DFT results

Within SevenNet-0 (machine-learned potential), MnMoO₄ in Cmmm (remark: doubtful: it relaxed to a cell whose proportions differ from the given one's by over 8%; without LO-TO splitting) is found to have a highest-frequency Γ mode without LO–TO splitting of 638 cm-1. Experimentally, MnMoO4 (C2/m) has a highest zone-centre phonon of 944 cm⁻¹ (powder, Raman spectroscopy).
Within r²SCAN, an isolated sheet of boron nitride is found to have an electron affinity of 0.8 eV.